DFT results

formula; symmetry; case; observed; functional; remark; result
spinel cadmium indate; -; (111) biaxial strain, ε = -2.4%; -; DFT-HSE06; -; lowest optical-branch frequency at the BZ center (negative for an imaginary mode) 78.32 cm⁻¹
PbSi4C3Ge2; Cm; -; -; HSE12; doubtful; calculated minimum direct band gap 0.619 eV
SnPbSeTe; Pmn21; -; -; optB86b-vdW; doubtful: it includes the strain energy of another functional's geometry; enthalpy of formation -0.38 eV atom⁻¹
Ra2SrSeS2; C2/c; -; -; DFT-r2SCAN; -; "relative permittivity εr (electronic contribution, averaged over directions) 4.414; orientationally averaged refractive index in the long-wavelength limit 2.101"
ZnSnTe2; R-3m; -; -; DFT-PBEsol; -; enthalpy of formation -0.22 eV atom⁻¹
BaPdAlSi2; I-4m2; same cell size and shape as CaPdAlSi2; -; BEEF-vdW; -; density of states within about 0.2 eV of the Fermi energy 0.252 states/eV per atom
Cu4Si; I4/m; +2.25% axial strain along [001] at fixed cross-section; -; DFT-HSE06; -; calculated band-gap energy 0.00 eV
Ir7Cd; Fm-3m; -; -; DFT-HSE06; doubtful; density of states within about 0.2 eV of the Fermi energy 0.538 states/eV per atom
tungsten triselenide (WSe3); Pm-3m; (001) biaxial strain, ε = +0.8%; -; DFT-PBEsol; doubtful; ΔE vs. the undeformed cell 1.606 meV atom⁻¹
ordered Si0.5Ge0.5; P63mc; (10-10) biaxial strain, ε = +1%; Si0.5Ge0.5 (diamond-type random alloy, Fd-3m): highest zone-centre phonon 490 cm⁻¹ (film, 300 K, Raman scattering); GFN1-xTB (tight binding); without LO-TO splitting; highest phonon wavenumber at q = 0 (without LO–TO splitting) 329 cm⁻¹
H4SnP2F2; C2/m; -; -; HSE06+D3(BJ); without LO-TO splitting; highest phonon wavenumber at q = 0 (without LO–TO splitting) 2521 cm⁻¹
D019 MoIr3; -; -; -; BEEF-vdW; -; calculated band-gap energy 0.00 eV
WZn; P21/m; -; -; DFT-HSE06; -; density of states within about 0.2 eV of the Fermi energy 0.252 states/eV per atom
Rb6Au2IBr3; C2; on the lattice of Cs6Au2IBr3; -; DFT-r2SCAN; -; "lowest optical-branch frequency at the BZ center (negative for an imaginary mode) 28.64 cm⁻¹; relative permittivity εr (electronic contribution, averaged over directions) 2.579; orientationally averaged refractive index in the long-wavelength limit 1.606"
Lu6In3PN2; C2/m; -; -; DFT-r2SCAN; -; enthalpy of formation -1.16 eV atom⁻¹
NaOsF6; R-3; -; -; MS0; -; calculated band-gap energy 1.66 eV
τ-MnAl; P4/mmm; -0.5% uniaxial strain along [100]; unstrained MnAl (τ, P4/mmm): ordered moment 1.94 μB (for Mn); HISS; -; "density of states within about 0.2 eV of the Fermi energy 0.315 states/eV per atom; DOS spin polarization near EF -8.77 %; highest spin magnetic moment among all atomic sites 4.334 μ_B"
titanium trialuminide (TiAl3); P63/mmc; -; -; DFT-PBEsol; -; volume 15.5 A^3/atom
SrIn2PbCl6; R3; -; -; DFT-PBEsol; -; "cell length a 7.709 angstrom; lattice parameter c 18.99 angstrom; density ρ 3.756 g/cc; average nearest-neighbor distance 2.906 angstrom"
ordered Mg0.2Cd0.8S; I-4m2; -; -; BEEF-vdW; -; enthalpy of formation -0.86 eV atom⁻¹
Cu2SiSe2Te; Imm2; -; -; r2SCAN-L; doubtful: the gap is so narrow that the bands may be inverted; hole eff. mass (directional harmonic avg.) 0.205 m0
Mo; Im-3m; -3% uniaxial strain along [001]; unstrained Mo (Im-3m): band gap 0 eV (a metal, no gap); HSE12s; -; calculated band-gap energy 0.00 eV
ordered In0.5Al0.25Ga0.25S; P1; -; -; BEEF-vdW; -; me* 0.50 m0
Ba4ZnAu; P4/mmm; -; -; vdW-DF3-opt1; -; density of states within about 0.4 eV of the Fermi energy 1.300 states/eV per atom